First-principles data

1. InGa2AlP4 (P-4m2): GW (G0W0 from PBE) theoretical band-gap energy 1.98 eV
2. Sr2TeO (P4/mmm): HSE06@PBE theoretical band-gap energy 2.80 eV
3. Ga2AlN3 (I-4m2), ε_biax = -0.5% in the (001) plane: HSE06 theoretical band-gap energy 3.79 eV; vs expt.: Ga2AlN3 (alloy, P63mc): band gap = 4.09 eV (film, photoluminescence peak)
4. Ga2AlBN4 (P-42m), ε_biax = +2.25% in the (001) plane: PBEsol theoretical band-gap energy 2.79 eV
5. anatase titanium(IV) oxide: HSEsol theoretical band-gap energy 3.52 eV; vs expt.: band gap = 3.2 eV (anatase, bulk value)
6. zinc-blende Sn0.5Ge0.5, ε_biax = +0.8% in the (001) plane: r2SCAN theoretical band-gap energy 0.00 eV
7. galena (PbS) (Fm-3m), +3.6% biaxial strain in the (001) plane, other dimensions held: B3LYP theoretical band-gap energy 1.66 eV; vs expt.: unstrained PbS (Fm-3m): band gap = 0.41 eV (bulk)
8. InAl2N3 (P-3m1): PBEsol theoretical band-gap energy 2.48 eV
9. antifluorite dipotassium monosulfide, ε_[111] = +1%, uniaxial: HSE06@PBE theoretical band-gap energy 3.34 eV
10. AlBNP (P3m1), P = 8 GPa: GW (G0W0 from PBE) theoretical band-gap energy 1.92 eV
11. ordered Si0.5Ge0.5 (P-6m2), ε_biax = +1.2% in the (0001) plane: GFN1-xTB (tight binding) theoretical band-gap energy 0.25 eV; vs expt.: Si0.5Ge0.5 (alloy, amorphous): optical gap = 1.43 eV (film, hydrogenated a-Si,Ge:H, about 50 at.% Ge, magnetron sputtered, Tauc plot)
12. Cd2ZnSe3 (I-4m2): mBJ theoretical band-gap energy 2.12 eV; vs expt.: Cd2ZnSe3 (alloy, P63mc): band gap = 1.99 eV (295 K, photoluminescence)
13. In3P2As (P3m1): PBEsol (remark: doubtful: the gap is so narrow that the bands may be crossed or inverted) theoretical band-gap energy 0.13 eV
14. wurtzite aluminium nitride (P63mc), ε_[11-20] = -1.5%, uniaxial: GW (G0W0 from PBEsol) theoretical band-gap energy 5.88 eV; vs expt.: unstrained AlN (adamantine, P63mc): band gap = 6.2 eV (300 K)
15. Ca3NSb (Pm-3m), ε_[001] = +1.2%, uniaxial: HSE06 theoretical band-gap energy 1.09 eV
16. ditantalum boride (Ta2B) (P-3m1): LDA theoretical band-gap energy 0.00 eV; vs expt.: Ta2B (C16 (Al2Cu type), I4/mcm): band gap = 0 eV (a metal, no gap)
17. B1 strontium monotelluride, P = 1 GPa: HSE06@PBE theoretical band-gap energy 2.33 eV; vs expt.: SrTe (Fm-3m) at ambient pressure: smallest direct gap = 3.6 eV (optical spectroscopy)
18. IrCu (P4/mmm): MS2 theoretical band-gap energy 0.00 eV
19. B1 calcium monosulfide, ε_[001] = +1.2%, uniaxial: GLLB-SC theoretical band-gap energy 4.58 eV; vs expt.: unstrained CaS (Fm-3m): band gap = 4.43 eV (roughly, an indirect gap between Γ and X, at an unstated temperature)
20. rock-salt silver monochloride: GW (G0W0 from PBE) theoretical band-gap energy 2.14 eV; vs expt.: band gap = 3.2 eV (rock-salt, 300 K, indirect)
21. BeCdSSe (P3m1), -2.25% biaxial strain in the (0001) plane, other dimensions held: GW (G0W0 from PBE) theoretical band-gap energy 1.88 eV
22. CaMg3S4 (Pm-3m): PBEsol theoretical band-gap energy 2.37 eV
23. cubic dilithium sulfide, ε_biax = -2.4% in the (111) plane: HSE06@PBE theoretical band-gap energy 4.24 eV
24. thallium bismuth diselenide (TlBiSe2) (R-3m): vdW-DF-C09 (remark: doubtful: the gap is so narrow that the bands may be crossed or inverted) theoretical band-gap energy 0.11 eV
25. B2NP (P3m1): PBE0 theoretical band-gap energy 1.83 eV
26. NaNSe3 (R-3c): HSE06 theoretical band-gap energy 0.00 eV
27. rock-salt CaSe (Fm-3m): PBE theoretical band-gap energy 2.07 eV; vs expt.: band gap = 3.85 eV (NaCl type, single crystal, 2 K, indirect, X conduction band to Γ valence band)
28. ScAlN2 (P4/nmm), +2.4% biaxial strain in the (001) plane: HSE03 theoretical band-gap energy 1.06 eV
29. rock-salt strontium monoselenide (Fm-3m), P = 2 GPa: PBE0 theoretical band-gap energy 4.02 eV; vs expt.: SrSe (NaCl structure, Fm-3m) at ambient pressure: band gap = 3.81 eV (2 K, indirect, X-Gamma)
30. 3C-carborundum, P = 2 GPa: PBE theoretical band-gap energy 1.36 eV; vs expt.: SiC (3C, F-43m) at ambient pressure: band gap = 2.2 eV (298 K)
31. tungsten diboride (WB2) (R-3m): r2SCAN theoretical band-gap energy 0.00 eV; vs expt.: WB2 (P63/mmc): band gap = 0 eV (metallic, no gap)
32. zinc-blende indium monophosphide, ε_[001] = -0.75%, uniaxial: LDA (VWN) theoretical band-gap energy 0.41 eV; vs expt.: unstrained InP (cubic (-43m), F-43m): band gap = 1.35 eV